Simulation summary

* CuAl2AsS2 (I-4m2): DD-r2SCANH theoretical smallest direct gap 2.340 eV
* Hf<sub>2</sub>PtSe<sub>8</sub>Sn (P3m1): optB86b-vdW theoretical smallest direct gap 0.992 eV
* CdF<sub>4</sub>In<sub>2</sub> (I4/mmm), +2.4% biaxial strain parallel to (001): MS-PBEl theoretical smallest direct gap 1.410 eV
* GaInSSe (Cm): r2SCAN+D4 theoretical smallest direct gap 1.966 eV
* ordered Cd<sub>0.75</sub>Mg<sub>0.25</sub>O (Pmmm): HSE06 theoretical smallest direct gap 1.389 eV
* CdPSbSi (I2<sub>1</sub>2<sub>1</sub>2<sub>1</sub>), using the CdSiPAs cell parameters: LDA theoretical smallest direct gap 0.489 eV
* Al<sub>2</sub>Ga<sub>3</sub>Sb<sub>6</sub>Tl (P3m1): HISS theoretical smallest direct gap 0.476 eV, hole mass (harmonic mean over directions) 0.143 m_e
* Rb2PbCd2Se4 (C2/m): HISS theoretical smallest direct gap 2.728 eV
* indium monosulfide (InS) (Pnnm), -0.5% biaxial strain parallel to (100): RS-DDH theoretical smallest direct gap 2.537 eV; vs expt.: unstrained InS (Pnnm): smallest direct gap 2.45 eV (single crystal, 290 K, electroreflectance)
* Zr2Pt2GaSb (I-42d): HSE06 theoretical smallest direct gap 1.413 eV
* Fr6Te2SeS (P3, #143): DD-RSH-CAM theoretical smallest direct gap 3.342 eV
* magnesium sesquicarbide (Mg<sub>2</sub>C<sub>3</sub>) (C2/m), uniaxially strained by +3.6% along [001]: PBEsol theoretical smallest direct gap 1.925 eV